First-principles data

Within DFT-r2SCAN, cubic Co3NiAl4 (space group Im-3m, cubic) is found to have an electronic density of states near the Fermi level (within about 0.4 eV) of 0.359 states/eV per atom, a spin polarization near the Fermi level of 37.87 % and a largest atomic spin magnetic moment of 0.623 Bohr magnetons.
Within rev-vdW-DF2, rocksalt TaC (space group Fm-3m, cubic) is found to have an electronic density of states near the Fermi level (within about 0.4 eV) of 0.314 states/eV per atom, a direction-averaged Drude plasma frequency of 8.170 eV and a direction-averaged resistivity scaling figure of merit (ρ0λ) of 7.029 10⁻¹⁶ Ω m². In experiments on it, the plasma energy is 7.9 eV (fit to optical phase data).
SrAs (space group P-62m) was studied in DFT (LDA) (remark: doubtful), where its electronic density of states near the Fermi level (within about 0.4 eV) equals 0.083 states/eV per atom.
Within DFT (LDA), tetragonal ScTiN2 (space group P4/mmm, tetragonal) is found to have an electronic density of states near the Fermi level (within about 0.4 eV) of 0.268 states/eV per atom and an energy of mixing ΔE_mix (reference states: TiN and ScN, both in space group Fm-3m) of 18.27 meV atom⁻¹.
Within vdW-DF, Sr3LaBi2 (space group Immm) is found to have an electronic density of states near the Fermi level (within about 0.4 eV) of 0.779 states/eV per atom.
tetragonal ZrInN2 (space group P4/nmm, tetragonal) (SL with (m, n) = (2, 2)) was studied in DFT-PBEsol, where its electronic density of states near the Fermi level (within about 0.4 eV) equals 0.196 states/eV per atom.
Within DFT-r2SCAN, rocksalt HfN is found to have an electronic density of states near the Fermi level (within about 0.4 eV) of 0.292 states/eV per atom, a direction-averaged Drude plasma frequency of 9.344 eV and a direction-averaged resistivity scaling figure of merit (ρ0λ) of 6.582 10⁻¹⁶ Ω m². Measurements on HfN (Fm-3m) find a plasma energy of 7.3 eV (film, 295 K, Drude-Lorentz fit to published optical spectra).
Within DFT-PBEsol, tetragonal ZrNbC2 (space group P4/mmm, tetragonal) is found to have an electronic density of states near the Fermi level (within about 0.4 eV) of 0.309 states/eV per atom, a polycrystalline shear modulus in the Voigt-Reuss-Hill approximation of 198.4 GPa, a Hill-averaged Young's modulus of 480.3 GPa, a highest Γ-point phonon frequency of the simulation cell of 623.5 cm-1, an energy of mixing ΔE_mix (reference states: ZrC and NbC, both in space group Fm-3m) of 4.890 meV atom⁻¹ and an isotropic Poisson ratio (VRH) of 0.210. Experimentally, Zr0.5Nb0.5C (alloy, Fm-3m) has a Young's modulus of 451 GPa (before irradiation).
Within PW91, IrPd3 (space group Pm-3m) is found to have an electronic density of states near the Fermi level (within about 0.4 eV) of 1.415 states/eV per atom.
cubic CoNi3Al4 (space group Im-3m, cubic) was studied in DFT-PBEsol, where its electronic density of states near the Fermi level (within about 0.4 eV) equals 0.523 states/eV per atom, its spin polarization near the Fermi level equals -10.31 % and its energy of mixing ΔE_mix (reference states: NiAl and CoAl, both in space group Pm-3m) equals 16.08 meV atom⁻¹.
Ga4SbN3 (space group P-43m) was studied in DFT-PBE (remark: doubtful), where its electronic density of states near the Fermi level (within about 0.4 eV) equals 0.223 states/eV per atom.
rocksalt ZrN was studied in WC, where its electronic density of states near the Fermi level (within about 0.4 eV) equals 0.327 states/eV per atom.
fcc Li was studied in DFT-PBEsol, where its electronic density of states near the Fermi level (within about 0.4 eV) equals 0.494 states/eV per atom, its polycrystalline shear modulus in the Voigt-Reuss-Hill approximation equals 5.43 GPa, its Hill-averaged Young's modulus equals 14.44 GPa, its single-crystal elastic constant C11 equals 16.12 GPa, its single-crystal elastic constant C12 equals 12.97 GPa and its single-crystal elastic constant C44 equals 11.62 GPa. When Li (bcc, Im-3m) is measured, the shear modulus is 4.3 GPa and the Young's modulus is 11.47 GPa (83 K).
ScCo2Si2 (space group I4/mmm) was studied in DFT-PBEsol, where its electronic density of states near the Fermi level (within about 0.4 eV) equals 0.553 states/eV per atom, its polycrystalline shear modulus in the Voigt-Reuss-Hill approximation equals 97.49 GPa, its Hill-averaged Young's modulus equals 245.9 GPa, its single-crystal elastic constant C11 equals 272.2 GPa, its single-crystal elastic constant C12 equals 124.9 GPa and its single-crystal elastic constant C13 equals 112.1 GPa.
D022 NbAl3 was studied in DFT-r2SCAN, where its electronic density of states near the Fermi level (within about 0.4 eV) equals 0.129 states/eV per atom.
Pb (space group Fm-3m) was studied in PW91 (remark: doubtful), where its electronic density of states near the Fermi level (within about 0.4 eV) equals 0.480 states/eV per atom.
tetragonal ZrTiN2 (space group P4/mmm, tetragonal) was studied in DFT-PBEsol, where its electronic density of states near the Fermi level (within about 0.4 eV) equals 0.420 states/eV per atom, its polycrystalline shear modulus in the Voigt-Reuss-Hill approximation equals 173.1 GPa, its Hill-averaged Young's modulus equals 429.5 GPa, its highest Γ-point phonon frequency of the simulation cell equals 581.3 cm-1, its energy of mixing ΔE_mix (reference states: TiN and ZrN, both in space group Fm-3m) equals 82.92 meV atom⁻¹ and its isotropic Poisson ratio (VRH) equals 0.241.
Within optB86b-vdW, tetragonal RuRh (space group P4/mmm, tetragonal) is found to have an electronic density of states near the Fermi level (within about 0.4 eV) of 1.127 states/eV per atom.
Ta (space group Im-3m) was studied in DFT-PBEsol, where its electronic density of states near the Fermi level (within about 0.4 eV) equals 1.278 states/eV per atom, its polycrystalline shear modulus in the Voigt-Reuss-Hill approximation equals 72.79 GPa, its Hill-averaged Young's modulus equals 195.8 GPa, its single-crystal elastic constant C11 equals 294.0 GPa, its single-crystal elastic constant C12 equals 169.1 GPa and its single-crystal elastic constant C44 equals 80.61 GPa. Experiment gives it a shear modulus of 69.2 GPa (bcc, polycrystal, 298 K), a Young's modulus of 186 GPa (wire), a C11 of 267 GPa (single crystal, 300 K), a C12 of 161 GPa (single crystal, 300 K) and a C44 of 81.8 GPa (single crystal, 298 K).
Within DFT-PBE, W (space group Im-3m) is found to have an electronic density of states near the Fermi level (within about 0.4 eV) of 0.474 states/eV per atom, a polycrystalline shear modulus in the Voigt-Reuss-Hill approximation of 148.4 GPa, a Hill-averaged Young's modulus of 383.2 GPa, a single-crystal elastic constant C11 of 513.9 GPa, a single-crystal elastic constant C12 of 202.2 GPa and a single-crystal elastic constant C44 of 143.6 GPa. Measurements on it find a shear modulus of 161 GPa (polycrystal, 293 K), a Young's modulus of 407 GPa (bcc, 298 K), a C11 of 501 GPa (bcc), a C12 of 205 GPa (bcc) and a C44 of 157 GPa (single crystal, 298 K).
Within AM05, B1 ScN is found to have an electronic density of states near the Fermi level (within about 0.4 eV) of 0.042 states/eV per atom.
Within DFT-PBE, trigonal TiAl (space group P-3m1, trigonal) (SL with (m, n) = (4, 4)) is found to have an electronic density of states near the Fermi level (within about 0.4 eV) of 0.912 states/eV per atom.
Within DFT-PBEsol, Au (space group Im-3m) (remark: doubtful) is found to have an electronic density of states near the Fermi level (within about 0.4 eV) of 0.276 states/eV per atom.
face-centered cubic Ir was studied in DFT-r2SCAN, where its electronic density of states near the Fermi level (within about 0.4 eV) equals 0.922 states/eV per atom.